Compound & Symmetry & System & Method & Result & measured \\
\hline
BaGeCO & P3m1 & - & MACE-MPA-0+D3(BJ) (machine-learned potential) & wavenumber of the lowest-lying optical phonon at the Brillouin zone centre (negative if imaginary) 81.89 1/cm & - \\
L12 Pt3Cd & - & - & r2SCAN & ρ_calc 17.93 g cm⁻³; mean nearest-neighbour distance 2.837 Å; unit-cell edge length a 4.012 Å; avg. NN distance at the Cd site (12 neighbors) 2.837 Å & a = 3.977 Å (α', ordered Cu3Au type) \\
Nb2CN & Pmm2 & -1% biaxial strain in the (100) plane & PBE & unit-cell edge length a 2.878 Å; unit cell dimension b 2.984 Å; c-axis lattice parameter 5.151 Å; ρ_calc 7.952 g cm⁻³; mean nearest-neighbour distance 2.235 Å; smallest first-neighbour distance of nitrogen 2.241 Å & - \\
Tl4O3 & P21/m & - & PBE+D3(BJ) & ρ_calc 10.34 g cm⁻³; mean nearest-neighbour distance 2.384 Å; unit-cell edge length a 7.637 Å; unit cell dimension b 3.515 Å; c-axis lattice parameter 10.96 Å; angle β between the conventional lattice vectors a and c 109.2 degrees & - \\
Pb2SSe & R-3m, No. 166 & - & PBE & calculated bandgap energy 0.3 eV & PbS0.5Se0.5 (alloy, Fm-3m): band gap 0.33 eV (300 K) \\
RuCoNi & P2_1/m, No. 11 & - & CHGNet 0.3.0 (machine-learned potential) & mean atomic volume 12 Å3/atom & - \\
aluminum nitride & Fm-3m, No. 225 & +1.6% biaxial strain parallel to (111), zero out-of-plane strain & GW (G0W0 from PBE) & calculated bandgap energy 5.6 eV & unstrained AlN (P63mc): band gap 6.1 eV (direct) \\
Ba2LaSbO6 & R-3 & +2% biaxial strain in the (0001) plane & LDA & mean atomic volume 16 Å3/atom & - \\